We ran r2SCAN on 2H-AgInO2 in P63/mmc and found that its volume per atom is 14.8 Å³ per atom. In experiments on AgInO2 (R-3m), the volume is 14.63 Å³/atom (diffraction).

We ran r2SCAN+U on F12 Ni5 in Cmmm and found that its volume per atom is 11.1 Å³ per atom.

When F1 Mg1 P1 Sr1 in P4/nmm is calculated with r2SCAN+rVV10, the volume per atom is 19.6 Å³ per atom.

We ran PBE on CsAlTiO4 in F-43m and found that its volume per atom is 20.3 Å³ per atom.

We ran HSE06 on Li2SrGeO4 in I-42m and found that its volume per atom is 11.7 Å³ per atom.

When Cs1 Te4 Tl1 Y2 in P2/m is calculated with r2SCAN+rVV10, the volume per atom is 37.1 Å³ per atom.

We ran PBE on Cr2PSe3Cl3 in Cc and found that its volume per atom is 24.5 Å³ per atom.

When Cu1 Mn1 O4 V1 in Cmcm is calculated with r2SCAN, the volume per atom is 11.4 Å³ per atom. Measurements on it find a volume of 11.67 Å³/atom (293 K, diffraction).

We ran r2SCAN+rVV10 on Cd1 Na2 Sb2 Yb1 in Pmc2₁ and found that its volume per atom is 27.0 Å³ per atom.

We ran r2SCAN+U on O1 V1 in R3m and found that its volume per atom is 10.2 Å³ per atom. When O1 V1 (Fm-3m) is measured, the volume is 8.57 Å³/atom (diffraction).

When Cs2 Hf1 Te6 U1 in Fm3̄m is calculated with r2SCAN+rVV10, the volume per atom is 38.2 Å³ per atom.

We ran r2SCAN+rVV10 on B1 C1 Na1 in P6₃/mmc and found that its volume per atom is 9.4 Å³ per atom.

We ran r2SCAN on GdNi4Sn in F-43m and found that its volume per atom is 14.4 Å³ per atom.

We ran r2SCAN+U on Ca3Cr2O6 in C2/m and found that its volume per atom is 12.3 Å³ per atom.

We ran r2SCAN on ThMgAl in Imma and found that its volume per atom is 23.6 Å³ per atom.

When CsHg2AlF6 in Pmmm is calculated with r2SCAN, the volume per atom is 16.8 Å³ per atom.

We ran r2SCAN+rVV10 on Ag1 Pd1 Te2 in P3̄m1 and found that its volume per atom is 23.1 Å³ per atom.

We ran r2SCAN on Cr1 Cs2 Mn1 O4 in I4̄ and found that its volume per atom is 18.6 Å³ per atom.

We ran r2SCAN on B2 K1 O6 Rb2 Sc1 in P3̄m1 and found that its volume per atom is 14.0 Å³ per atom.

When Tl2Hf3Se4Br6 in P-3 is calculated with r2SCAN+rVV10, the volume per atom is 29.4 Å³ per atom.

When As5 Ce1 Sn4 in R3̄m is calculated with r2SCAN, the volume per atom is 25.0 Å³ per atom.

When ZrSn2O6 in P42/mnm is calculated with r2SCAN+rVV10, the volume per atom is 12.3 Å³ per atom.

When Ga3 Gd1 Ni1 Zn1 in Pmma is calculated with r2SCAN+rVV10, the volume per atom is 16.4 Å³ per atom.

When Bi1 Mn3 Te2 in R3̄m is calculated with r2SCAN, the volume per atom is 24.4 Å³ per atom.

When La3 Ni4 Zn4 in Immm is calculated with PBE, the volume per atom is 18.8 Å³ per atom.

We ran r2SCAN on Li3Mg2OsO6 in Fddd and found that its volume per atom is 9.0 Å³ per atom.

When TiCrB2 in Pmc21 is calculated with r2SCAN, the volume per atom is 9.3 Å³ per atom.

We ran PBE on I2 La2 Po1 in P3̄m1 and found that its volume per atom is 43.7 Å³ per atom.

We ran HSE06 on Cu2GaBS4 in I-42m and found that its volume per atom is 16.4 Å³ per atom.

When BaZnSbAs in P4/nmm is calculated with r2SCAN, the volume per atom is 27.5 Å³ per atom.

When Mn1 O6 Pb2 Te1 in R3 is calculated with r2SCAN+U, the volume per atom is 13.4 Å³ per atom.

When SrAs in P-62m is calculated with HSEsol, the volume per atom is 30.0 Å³ per atom.